Calculations on zinc-blende ZnSe(110) surface (space group F-43m) (10.0 Å thick layer) with DFT-PBEsol yield an ionization energy of 5.66 eV. In the lab, it shows an ionisation energy of 6.82 eV ((110) face). With DFT (LDA), we obtain for tetragonal ordered Ga0.5Al0.5N(100) surface (space group P-4m2) (4.7 Å thick layer) an ionization energy of 5.58 eV. With DFT-PBEsol, we obtain for orthorhombic Si3CGe2(100) surface (space group Imm2) (3.6 Å thick layer) an ionization energy of 5.04 eV. Calculations on rhombohedral ordered In0.6Ga0.4As0.6Sb0.4(11-20) surface (space group R3m) (4.3 Å thick layer) with DFT-r2SCAN yield an ionization energy of 5.24 eV.